First-principles data

We ran r2SCAN meta-GGA on LaLuAl2O6 (R32, No. 155) (-2.4% (0001) biaxial strain) and found that its calculated lowest direct band-gap energy E_dir is 5.301 eV.

We ran DFT (PBEsol) on Y3GaO6 (Cmc2_1, No. 36) (+1% strain applied along the [001] axis) and found that its calculated lowest direct band-gap energy E_dir is 3.904 eV. In the lab, unstrained Y3GaO6 (Cmc21) shows a band gap of 5.49 eV (powder, UV-visible absorption).

We ran HSE06 hybrid DFT on NaInW2O8 (P2, No. 3) and found that its calculated lowest direct band-gap energy E_dir is 4.511 eV.

When LiBeAs (P4/nmm, No. 129) is calculated with PBEsol+D3(BJ), the calculated lowest direct band-gap energy E_dir is 1.272 eV.

When forsterite (Mg2SiO4) (under 2.5 GPa pressure) is calculated with HSE06@PBE, the calculated lowest direct band-gap energy E_dir is 6.854 eV. As measured, Mg2SiO4 (forsterite, Pnma) at ambient pressure has a band gap of 8.7 eV (300 K, normal-incidence specular reflectance).

When In7GaTe4Se4 (Pm) (-1% uniaxial strain along [100]) is calculated with PBE0@PBE (remark: doubtful: a single step from semilocal orbitals may not be sound here), the calculated lowest direct band-gap energy E_dir is 1.352 eV.

When ordered ZnS0.75Se0.25 (P3m1, No. 156) (+1.5% biaxial strain in (0001), no Poisson relaxation) is calculated with GLLB-SC, the calculated lowest direct band-gap energy E_dir is 2.814 eV.

When TaNbO5 (I4mm, No. 107) (under 8 GPa pressure) is calculated with HSE06@PBE, the calculated lowest direct band-gap energy E_dir is 3.326 eV.

We ran rev-vdW-DF2 on ordered Al0.5Sc0.5N (P4/mmm, No. 123) and found that its calculated lowest direct band-gap energy E_dir is 0.700 eV.

We ran r2SCAN meta-GGA on a sheet of NiPtO4 (+4% biaxial strain in its plane) and found that its calculated lowest direct band-gap energy E_dir is 0.694 eV.

When PbSnSeTe (R3m) (-1.2% biaxial strain in the (0001) plane) is calculated with HSE06 hybrid DFT, the calculated lowest direct band-gap energy E_dir is 0.357 eV.

When ZnO (P42/mnm) is calculated with PBEsol+U, the calculated lowest direct band-gap energy E_dir is 1.071 eV. Measurements on ZnO (P63mc) find a band gap of 3.35 eV (300 K).

When ordered CuIn0.5Ga0.5O2 (Pnnm, No. 58) (+1% (100) biaxial strain) is calculated with DFT (PBE), the calculated lowest direct band-gap energy E_dir is 0.370 eV.

When a freestanding sheet of GeS (-1.2% equibiaxial in-plane strain) is calculated with HSE06@PBE, the calculated lowest direct band-gap energy E_dir is 1.885 eV.

When HfPtS2Se2 (P3m1, No. 156) (+1% strain applied along the [1-100] axis) is calculated with PBE0@PBE, the calculated lowest direct band-gap energy E_dir is 2.697 eV.

We ran mBJ on ordered Cd0.4Zn0.6S0.6Se0.4 (R3m, No. 160) (+3% strain applied along the [0001] axis) and found that its calculated lowest direct band-gap energy E_dir is 2.508 eV.